formula; space group; case; method; computed smallest direct gap [eV]; experimental value
AgGaNBr; R3m; (11-20) surface, 6.7 Å film; DFT-HSE06; 1.998; -
anatase hafnium oxide; -; (001) surface plane, 13.2 Å film; DFT-PBE; 3.737; bulk HfO2 (phase not stated): smallest direct gap = 5.9 eV
Rb2PtC2; P-3m1; (11-20) surface, 11.0 Å film; DFT-PBEsol; 0.810; -
ordered ZnS0.5Te0.5; R3m, No. 160; (11-20) surface plane, 4.1 Å film; PBE+D3; 3.097; -
ordered Si0.5Ge0.25Sn0.25; R3m, No. 160; (11-20) surface plane, 6.1 Å film, hydrogen-capped; revPBE; 1.472; -
ordered Sn0.5Si0.5C; R3m, No. 160; (11-20) surface plane, 5.0 Å film; DFT-PBEsol; 0.177; -
Al3PAs2; P3m1, No. 156; (11-20) surface plane, 4.0 Å film; DFT-PBE; 2.214; -
cadmium antimonide; Pbca, No. 61; -; DFT-r2SCAN; 0.573; -
scheelite-type strontium tungstate; -; -; HSE06@PBE; 6.252; -
ordered ZnSe0.5Te0.5; P3m1, No. 156; -; DFT-r2SCAN; 0.995; ZnSe0.5Te0.5 (alloy, F-43m): band gap = 2.12 eV
MgZnSSe; P3m1; (11-20) surface, 12.1 Å film; DFT-PBE; 2.350; -
alpha-cristobalite silica; P4_12_12, No. 92; (001) surface plane, 5.3 Å film; HSE06@PBE; 5.325; bulk SiO2 (P42/mnm): optical gap = 8.75 eV (single crystal, 290 K, optical absorption threshold)
magnesium germanium nitride; R3m, No. 160; (11-20) surface plane, 6.4 Å film; HSE06@PBE; 2.167; MgGeN2 (Pna21): band gap = 4.28 eV (film, optical transmittance)
1T-tin diselenide; P-3m1, No. 164; isolated sheet, 1 layer; HSE06@PBE; 1.757; bulk SnSe2 (CdI2 type, P-3m1): smallest direct gap = 1.62 eV (single crystal, 300 K, forbidden direct transitions, optical absorption edge)
ordered In0.5Ga0.5N; P3m1, No. 156; (11-20) surface plane, 8.4 Å film; HSE06@PBE; 1.706; In0.5Ga0.5N (alloy, wurtzite, P63mc): band gap = 1.75 eV (film, 295 K, optical absorption)
Cd3SSeTe; Imm2; -; PBE0@PBE; 1.815; -